## CdSrCs4Se4 (I222)
r²SCAN+rVV10 results
enthalpy of formation: -1.43 eV per atom

## BiPd (Cmc21)
r2SCAN results
mean atomic volume: 21.4 Å³/atom
experiment: volume = 20.90 Å³/atom (diffraction)

## cadmium disulfate (CdS2O7) (P21)
r2SCAN results
enthalpy of formation: -1.41 eV per atom

## ordered Cs1.5Li1.5As (R-3m)
r²SCAN+rVV10 results
density ρ: 3.55 g/cm³
energy relative to competing phases: 24 meV atom⁻¹
cohesive energy (E_coh): 2.30 eV per atom

## Fe3B2 (Pnma)
PBE results
enthalpy of formation: -0.23 eV per atom

## Sn2Rh4Zr3 (P-62m)
r2SCAN results
net spin moment: 0.00 μB/atom

## Hg2In4Bi3 (R-3m)
r2SCAN results
enthalpy of formation: 0.03 eV per atom

## Cr2MnSe4 (C2/m)
r²SCAN+rVV10 results
mean atomic volume: 19.9 Å³/atom

## potassium tetrafluoroargentate(III) (KAgF4) (I4/mcm)
r2SCAN results
density ρ: 3.76 g/cm³
energy relative to competing phases: -82 meV atom⁻¹
cohesive energy (E_coh): 3.13 eV per atom
experiment: density = 3.81 g/cm³ (KBrF4 type, powder, X-ray density)

## MnCs2Cl5 (P4/mmm)
r²SCAN+U+rVV10 results
mean atomic volume: 32.3 Å³/atom

## ZnPdTm (P-62m)
PBE results
remark: 4f moments left out
net spin moment: 0.00 μB/atom

## Cs7Th6Br6Cl25 (R-3)
r²SCAN+rVV10 results
density ρ: 4.61 g/cm³
cohesive energy (E_coh): 4.37 eV per atom